Task: estimate the vdW-DF2 result for hexagonal perovskite Ba5Ta4O15.
Answer: atomic volume 15.4 Å3/atom
As measured, it has a volume of 14.23 Å³/atom (diffraction).

Q: What does revTPSS give for CsCuS6 (space group P-1) (remark: it relaxed far from the starting structure)?
A: The atomic volume is 30.3 Å3/atom.
Experimentally, CsCuS6 (P-1) has a volume of 25.24 Å³/atom (diffraction).

Q: What does HSE06 give for Heusler Rh2CuSn (space group Fm-3m)?
A: The atomic volume is 14.5 Å3/atom.
In experiments on it, the volume is 14.51 Å³/atom (diffraction).

Task: estimate the revPBE result for tetragonal pentavanadium trisilicide (space group I4/mcm).
Answer: lattice parameter a 9.438 Å and unit-cell parameter c 4.753 Å
Measurements on it find a = 9.41, c = 4.747 Å (W5Si3 type).

Task: estimate the r2SCAN result for Ba3MgNb2O9 (space group P-3m1) (on the r2SCAN+D4 structure) (remark: of the electrons alone, at long wavelengths).
Answer: optical refractive index 2.12 and n_max − n_min 0.0326

Task: estimate the revPBE result for rock-salt europium(II) sulfide.
Answer: E_form -2.10 eV/atom
In experiments on it, the formation enthalpy is -106.7 kcal/mol (298 K).

Task: estimate the r2SCAN+rVV10 result for orthorhombic CeRhAs (space group Pnma).
Answer: atomic volume 19.9 Å3/atom
In the lab, it shows a volume of 19.92 Å³/atom (diffraction).

Task: estimate the r2SCAN+D4 result for VCl3 (space group R-3) (remark: in its own antiferromagnetic order).
Answer: net magnetic moment μ 0.00 Bohr magnetons per atom

Task: estimate the HSE06+D3 result for rock-salt lanthanum antimonide.
Answer: lattice parameter a 6.416 Å
As measured, it has a = 6.49 Å (rock salt).

Task: estimate the LAK result for orthorhombic PbFeO(BO3) (space group Pnma).
Answer: theoretical electronic band gap 1.98 eV

Task: estimate the LDA result for orthorhombic ruthenium sesquisilicide.
Answer: E_form -0.69 eV/atom

Q: What does vdW-DF-cx give for fluorite-type yttrium dihydride?
A: The atomic volume is 11.4 Å3/atom.
In experiments on it, the volume is 12.02 Å³/atom (diffraction).

Task: estimate the r2SCAN+rVV10 result for α-tungsten monoboride (space group I41/amd).
Answer: c33 631 GPa, c44 247 GPa and c66 276 GPa

Q: What does B3LYP give for beta-GaS (space group P63/mmc) (remark: it relaxed far from the starting structure)?
A: The electronic contribution to the dielectric constant is 3.81.
When it is measured, the electronic permittivity is 6.54 (beta, hexagonal layered, single crystal, in the basal plane, 300 K, refractive index dispersion from transmission and reflection).

Task: estimate the r2SCAN0 result for orthorhombic praseodymium scandate (space group Pnma).
Answer: E_form -3.86 eV/atom

Q: What does r2SCAN give for P-phase sodium niobate (space group Pbcm)?
A: The atomic volume is 11.8 Å3/atom.
As measured, it has a volume of 11.92 Å³/atom (diffraction).